DFT results

crystal  symmetry  case  method  remark  result  observed
calcium indium oxide (Ca₂In₂O₅)  C2/c  -  SevenNet-l3i5 (machine-learned potential)  without LO-TO splitting  highest zone-center phonon frequency 724 cm-1  -
Ga4P2SbAs  Cm  -  PBE0@PBE  -  theoretical smallest direct gap 1.478 eV  -
NbMoCSi  R3m  -1.2% biaxial strain in the (11-20) plane  r2SCAN meta-GGA  -  density of states within about 0.2 eV of the Fermi level 0.783 states/eV per atom; mean Fermi velocity 3.708 10⁵ m/s; energy relative to the unstrained cell 2.920 meV/atom; mean in-plane stress, positive in tension -3.049 GPa  -
SnGeSeTe  P4mm  -1.5% uniaxial strain along [100]  SevenNet-l3i5 (machine-learned potential)  -  volume 28.9 Å³/atom  -
Pd2Ru2GeSi  P-6m2  -  DFT-LDA  -  formation energy -0.21 eV/atom  -
InLiPCl  R3m  at 8 GPa  PBE+D3(BJ)  -  theoretical band gap 0.37 eV  -
NaLiNi4O6  P-3m1  -  DFT (PBE)  -  volume 9.3 Å³/atom  -
rock salt neodymium monoselenide  -  -  r2SCAN meta-GGA  -  bulk modulus 98 GPa  -
MgGeSSe  R3m  -  DFT (PBEsol)  -  density 4.338 g/cm³; mean distance to the nearest neighbour 2.667 Å; lattice constant a 3.837 Å; lattice constant c 18.73 Å; mean distance from the Ge site to its 6 nearest neighbours 2.743 Å  -
lithium bismuth lead oxide (LiBiPb₂O₆)  R3  -  DFT (PBEsol)  -  formation energy -1.17 eV/atom  -
h-tungstia  P6/mmm  at 5 GPa  DFT (PBE)  -  change in volume -2.693 %  -
Lu2AgGa  P4/mmm  at 6 GPa  DFT (PBE)  -  theoretical band gap 0.00 eV  -
AlCu intermetallic  P6̄m2  +1% uniaxial strain along [1-100]  EAM (force field)  -  volume 12.9 Å³/atom  unstrained AlCu (C2/m): volume 14.03 Å³/atom (diffraction)
PbSi5Ge6  P3m1  -1% uniaxial strain along [0001]  AM05  -  density of states within about 0.4 eV of the Fermi level 0.107 states/eV per atom; energy relative to the unstrained cell 0.901 meV/atom; uniaxial stress, positive in tension -1.141 GPa  -
CdI2-type iron diiodide  -  -  DFT (PBE)  -  density of states within about 0.2 eV of the Fermi level 1.009 states/eV per atom; mean Fermi velocity 1.107 10⁵ m/s; spin polarisation near the Fermi level -99.28 %; largest spin moment on one atom 3.387 μB  ordered moment 3.7 μB (for Fe)
Ga2NP  P3m1  -  DFT-LDA  -  volume 15.2 Å³/atom  -
tetragonal germanium(IV) oxide  -  at 12 GPa  rigid-ion Morse (force field)  without LO-TO splitting  highest zone-center phonon frequency 1029 cm-1  GeO2 (rutile-type, P42/mnm) at ambient pressure: highest zone-centre phonon 873 cm⁻¹ (300 K, micro-Raman spectroscopy)
Al₂In₄Sb₂PN₃  Pm  -  r2SCAN+SOC  doubtful  density of states within about 0.4 eV of the Fermi level 0.130 states/eV per atom  -
copper aluminum gallium oxide (Cu₄AlGa₃O₈)  P3̄m1  -2.4% biaxial strain in the (0001) plane  PET-OMAD-S (machine-learned potential)  -  volume 10.3 Å³/atom  -
cobalt manganese vanadium sulfide (CoMnVS₄)  Imma  -  MACE-MPA-0 (machine-learned potential)  -  lowest optical phonon at the zone centre (negative if imaginary) 45.31 cm⁻¹  -
barium strontium zirconium oxide (Ba₂SrZr₃O₉)  Cmmm  -  DFT (PBE)  -  lowest optical phonon at the zone centre (negative if imaginary) -52.96 cm⁻¹  -
Al₃IrRu₄NbTi  Amm2  -2.25% biaxial strain in the (100) plane, other dimensions held  PET-OMAD-S (machine-learned potential)  -  energy relative to the unstrained cell 23.05 meV/atom; mean in-plane stress, positive in tension -12.46 GPa  -
trigonal tellurium  P3₁21  -  DFT-LDA  -  shear modulus (Hill average) 25.10 GPa; Young's modulus (Hill average) 62.24 GPa; elastic constant C11 59.65 GPa; elastic constant C12 15.15 GPa; elastic constant C13 35.79 GPa; elastic constant C33 89.34 GPa  shear modulus 16.7 GPa (A8), Young's modulus 41.2 GPa (A8), C11 32.57 GPa (single crystal), C12 9.1 GPa (single crystal), C13 24.9 GPa (trigonal, single crystal, 298 K), C33 71.7 GPa (single crystal)
niobium vanadium nitride (Nb₃V₂N₅)  I4/mmm  -1.5% biaxial strain in the (001) plane  PET-OMat-S (machine-learned potential)  -  volume 10.0 Å³/atom  -